Task: estimate the PBEsol result for HfSe₁₀Ti₄ in P3̄m1 (in the unit cell of HfZr₄Se₁₀).
Answer: density of states within about 0.4 eV of the Fermi level 0.524 states/eV per atom

Q: What does HSE06 give for GaRhRuZr in F4̄3m (+1.12% [110]/[001] shear strain)?
A: The theoretical band gap is 0.00 eV.

Task: estimate the PBEsol+D3(BJ) result for MgSe₄Zn₃ in Pm.
Answer: lowest optical phonon at the zone centre (negative if imaginary) 43.90 cm⁻¹

Q: What does HSE06 give for BiGe₂SbSe₅ in Cm?
A: The volume is 27.4 Å³ per atom.

Task: estimate the HSE06 result for AlGa₄P₄Sb in Imm2 (biaxially strained by -2% in the (001) plane).
Answer: theoretical band gap 1.11 eV

Task: estimate the HSE06 result for Hg₂SSe₄Zn₃ in R3m (biaxially strained by +3.6% in the (112̄0) plane, cell otherwise fixed).
Answer: theoretical smallest direct gap 0.529 eV, energy relative to the unstrained cell 25.64 meV/atom and mean in-plane stress, positive in tension 4.242 GPa

Q: What does HSE12 give for Al₂As₃In₂P in P4̄m2 (biaxially strained by +1% in the (110) plane) (remark: without LO-TO splitting)?
A: The highest zone-center phonon frequency is 380 cm⁻¹.

Task: estimate the PBEsol result for Si2CN4 in Aea2 (+2.4% uniaxial strain along [100], other dimensions held).
Answer: lowest optical phonon at the zone centre (negative if imaginary) 111.5 cm⁻¹

Task: estimate the HISS result for MgCd5S2Te4 in P3m1 (at 3 GPa).
Answer: theoretical band gap 1.47 eV

Task: estimate the r2SCAN result for Hg₄MgSe₂Te₃ in R3m.
Answer: volume 32.7 Å³ per atom

Q: What does PBEsol give for MgTiIrIn in F-43m (remark: doubtful)?
A: The mean electronic relative permittivity is 22.57 and the long-wavelength refractive index (mean over directions) is 4.750.

Q: What does Stillinger-Weber (force field) give for CdHgSTe in R3m (biaxially strained by -2.4% in the (101̄0) plane)?
A: The energy relative to the unstrained cell is 8.972 meV/atom and the mean in-plane stress, positive in tension is -2.086 GPa.

Task: estimate the HSE06 result for CdMg₃Se₆Zn₂ in P1.
Answer: theoretical band gap 2.79 eV

Q: What does MS2 give for zirconium monogermanide in Fm3̄m?
A: The volume is 20.0 Å³ per atom.

Task: estimate the r2SCAN result for GePt₂SiTi₂ in R3m (biaxially strained by -1% in the (0001) plane).
Answer: volume 17.0 Å³ per atom

Task: estimate the r2SCAN result for rock-salt sodium hydride.
Answer: theoretical band gap 4.40 eV

Q: What does r2SCAN give for Co₄Si₄TaZr in Cmmm (biaxially strained by +1.6% in the (001) plane, cell otherwise fixed)?
A: The mean distance to the nearest neighbour is 2.353 Å, the shortest distance from Ta to its first shell of neighbours is 2.844 Å and the longest distance from Ta to its first shell of neighbours is 3.054 Å.

Task: estimate the r2SCAN result for Hf₂N₆Ti₃Zr in C2/m (-1.6% [100] uniaxial strain).
Answer: density of states within about 0.4 eV of the Fermi level 0.381 states/eV per atom, energy relative to the unstrained cell 3.425 meV/atom and uniaxial stress, positive in tension -6.523 GPa

Task: estimate the r2SCAN result for F₆IrNa in R3̄ (+1.5% [11̄00] uniaxial strain).
Answer: net magnetic moment 0.25 μB per atom

Q: What does EAM (force field) give for Ti2Ni in I4/mmm (on the lattice of Ti2Pd)?
A: The lowest optical phonon at the zone centre (negative if imaginary) is 159.9 cm⁻¹.

Task: estimate the SevenNet-l3i5 (machine-learned potential) result for Ga4AlP2As3 in R3m (remark: without LO-TO splitting).
Answer: highest zone-center phonon frequency 382 cm⁻¹

Task: estimate the r2SCAN result for PtSr₂Zn in P4/mmm.
Answer: resistivity from phonons at 300 K (in the basal plane) 23.35 μΩ cm, resistivity from phonons at 300 K (along c) 18.55 μΩ cm, electron-phonon coupling constant λ 0.437 and electrons' mean free path at 300 K 7.353 nm

Measurements on FePt (P4/mmm) find an ordered moment of 2.8 μB (for Fe, by neutron diffraction, on a bulk sample).
Q: What does r2SCAN give for L10 iron platinum?
A: The density of states within about 0.2 eV of the Fermi level is 0.614 states/eV per atom, the mean Fermi velocity is 5.367 10⁵ m/s, the spin polarisation near the Fermi level is -55.03 % and the largest spin moment on one atom is 3.281 μB.

Task: estimate the PBEsol result for MgS₂Zn in Pna2₁ (biaxially strained by +1% in the (001) plane, cell otherwise fixed).
Answer: lowest optical phonon at the zone centre (negative if imaginary) 72.84 cm⁻¹, mean electronic relative permittivity 4.981 and long-wavelength refractive index (mean over directions) 2.232